Calculated properties

KGeO6I (space group P312), +2.4% uniaxial strain along [1-100] by HSE06 => theoretical direct band gap 4.711 eV, total energy per atom referenced to zero strain 4.235 meV atom⁻¹, uniaxial stress (tension positive) 3.863 GPa
alpha-PbO2-type stannic oxide, under +5.4% shear between [010] and [100] by HSE06 => theoretical direct band gap 3.147 eV; vs measured: SnO2 (Pbcn): band gap = 3.74 eV (film, optical transmission)
MgZrN2 (space group R-3m), +1% biaxial strain in the (0001) plane by LC-ωPBE => theoretical direct band gap 8.214 eV
MgZn4S3Te2 (space group Imm2), +2% uniaxial strain along [100], other dimensions held by HSE06 => theoretical direct band gap 2.101 eV